According to PBE+D3(BJ), cubic CsPbBr3 [Pm-3m] (-2.4% uniaxial strain along [111], other dimensions held) has an energy relative to the unstrained cell of 2.122 meV/atom and a uniaxial stress, positive in tension of -0.685 GPa. In the lab, Ga0.75Al0.25As (alloy, F-43m) shows a band gap of 1.81 eV (film, 300 K, direct, reflectivity). According to HSE06@PBE, AlAs₄Ga₃ [P-4m2] has a calculated smallest direct gap of 1.565 eV. In the lab, OPb (phase not stated) shows a band gap of 2.8 eV. According to GW (G0W0@LDA), OPb [Pmn2₁] has a calculated band gap of 2.47 eV. According to PBE+U, K2LiCrF6 [Fm-3m] has a lattice constant a of 8.124 Å. In the lab, HfO2 (monoclinic, P21/c) shows a formation enthalpy of -1144.7 kJ/mol, or -3.9547 eV/atom (298 K). At the PBE level, anatase HfO₂ shows an energy of formation of -3.62 eV per atom. At the PBE+U level, Ba₂NbNiO₆ [Fm-3m] shows a volume of 13.7 Å³ per atom. According to r²SCAN, AgCu [P3m1] has a density of states within about 0.2 eV of the Fermi level of 0.273 states/eV per atom and a mean Fermi velocity of 11.87 10⁵ m/s. According to PBEsol, LaYNb2O8 [C2] (+4.5% biaxial strain in the (010) plane) has a calculated smallest direct gap of 3.562 eV. In experiments on unstrained TiSe2 (P-3m1), the volume is 21.80 Å³/atom (diffraction). According to LDA, 1T-TiSe2 [P-3m1] (+1% biaxial strain in the (0001) plane) has a volume of 20.0 Å³ per atom. According to PET-OMAD-S (machine-learned potential), HfO₇TiY₂ [Cm] (-0.5% (100) biaxial strain) has a volume of 15.2 Å³ per atom. According to PBE+D3(BJ), HfSnSSe3 [P3m1] (at 3 GPa) has a lowest optical phonon at the zone centre (negative if imaginary) of 33.01 cm⁻¹. According to SevenNet-l3i5 (machine-learned potential), MnNi₂O₄ [Fd-3m] (remark: not the ground state) has a longitudinal speed of sound in a polycrystal of 6.211 km/s, a transverse speed of sound in a polycrystal of 2.839 km/s and an elastic Debye temperature of 436.2 K.